With r2SCAN meta-GGA, we obtain for Al₂Zn₂Sm [I4/mmm] a volume of 18.6 Å³ per atom.

With r2SCAN meta-GGA, we obtain for NbInSr₂O₆ [C2/m] a volume of 13.4 Å³ per atom. As measured, NbInSr2O6 (P21/c) has a volume of 13.35 Å³/atom (diffraction).

Calculations on CuNiHf [I4mm] with r2SCAN meta-GGA yield a volume of 14.4 Å³ per atom.

With r²SCAN+rVV10, we obtain for C7H7Cl5Ru [P-1] a volume of 13.5 Å³ per atom. When it is measured, the volume is 13.83 Å³/atom (173 K, diffraction).

With r²SCAN+rVV10, we obtain for Cs3La2PaS6 [C2/m] a volume of 31.1 Å³ per atom.

With r2SCAN meta-GGA, we obtain for Au₄TiMg₃ [Pmmm] a volume of 17.4 Å³ per atom.

Calculations on Ni₁₄CrV [P4/mmm] with r2SCAN meta-GGA yield a volume of 10.7 Å³ per atom.

Calculations on CaCu2Ge2 [I4/mmm] with r2SCAN meta-GGA yield a volume of 17.2 Å³ per atom.

With r2SCAN meta-GGA, we obtain for Mg₃CaBa₅ [P6₃/mcm] a volume of 46.6 Å³ per atom.

With r2SCAN meta-GGA, we obtain for In₂Zn₃BaO₇ [P6₃mc] a volume of 13.9 Å³ per atom.

With r2SCAN meta-GGA, we obtain for NiVBaP₂ [I4̄m2] a volume of 19.5 Å³ per atom.

Calculations on MgZr6Te2 [P-62m] with r2SCAN meta-GGA yield a volume of 22.6 Å³ per atom.

With r2SCAN meta-GGA, we obtain for TiPd2Pt [Amm2] a volume of 14.9 Å³ per atom.

With r²SCAN+U, we obtain for MgTiO₄B [P2₁/c] a volume of 9.9 Å³ per atom.

Calculations on CuTl₂I₃ [Pnnm] with r²SCAN+rVV10 yield a volume of 33.5 Å³ per atom. Experiment gives it a volume of 34.17 Å³/atom (diffraction).

With r²SCAN+U, we obtain for Fe₅Sr₆O₁₅ [P1] a volume of 13.3 Å³ per atom.

With r²SCAN+rVV10, we obtain for LiTl3In2I6 [C2/m] a volume of 38.7 Å³ per atom.

With r2SCAN meta-GGA, we obtain for In₃RuSc₁₂ [P4/mmm] a volume of 22.4 Å³ per atom.

With r²SCAN+rVV10, we obtain for AsSAt [P2₁/c] a volume of 30.3 Å³ per atom.

Calculations on UAcRb₂Te₄ [P2/m] with r²SCAN+rVV10 yield a volume of 41.1 Å³ per atom.

Calculations on SnMnSb [Fddd] with r2SCAN meta-GGA yield a volume of 21.4 Å³ per atom.

With r²SCAN+rVV10, we obtain for Y₆Sb₅S [C2/m] a volume of 28.1 Å³ per atom.

Calculations on YRuIn3 [Pm-3m] with r2SCAN meta-GGA yield a volume of 21.3 Å³ per atom.

With r²SCAN+rVV10, we obtain for NaBaNbSe4 [P21/m] a volume of 29.9 Å³ per atom.

With r2SCAN meta-GGA, we obtain for In₆IrMg₂Sc₂ [P4/mmm] a volume of 21.7 Å³ per atom.

With r²SCAN+rVV10, we obtain for CdNaPS₄ [I4̄] a volume of 26.0 Å³ per atom.

With r²SCAN+rVV10, we obtain for Ag₃AsSe₄ [Pmn2₁] a volume of 24.6 Å³ per atom.

With r2SCAN meta-GGA, we obtain for In₃Mg₂Sc₃ [Immm] a volume of 22.4 Å³ per atom.

Calculations on VMn₃Tl₃S₈ [R3̄m] with r2SCAN meta-GGA yield a volume of 21.5 Å³ per atom.

With r²SCAN+U, we obtain for BiCu₂O₆P [Pnma] a volume of 11.9 Å³ per atom. As measured, it has a volume of 11.86 Å³/atom (diffraction).

Calculations on Bi₂Sr₆SbP [P2₁/c] with r²SCAN+rVV10 yield a volume of 39.4 Å³ per atom.

With r2SCAN meta-GGA, we obtain for Fe6CoAl [P4/mmm] a volume of 11.8 Å³ per atom.